Compound  Space group  Method  Atomic volume [Å³ per atom]  measured
calcium palladium hydride (Ca$_{2}$PdH$_{5}$)  I4mm, tetragonal  r²SCAN  11.1  -
hafnium tin sulfide (HfSnS$_{3}$)  Pnma, orthorhombic  HSE06  25.3  volume = 23.42 Å³/atom (diffraction)
Sc-Cu-Be compound ScCuBe$_{4}$  Cmmm, orthorhombic  r²SCAN  11.0  -
ordered CsBaAs$_{0.5}$P$_{0.5}$  P4mm, tetragonal  r2SCAN+rVV10  43.0  -
Th-Ru compound Th$_{3}$Ru  I$\bar{4}$2m, tetragonal  r²SCAN  27.1  -
tantalum rhenium oxide (TaReO$_{6}$)  P1, triclinic  r²SCAN  13.6  -
sodium fluoride (NaF)  P4$_{2}$/mcm, tetragonal  r2SCAN+rVV10  13.4  NaF (Fm-3m): volume = 12.49 Å³/atom (341 K, diffraction)
BiPdTe  P-3m1  r2SCAN+rVV10  25.5  -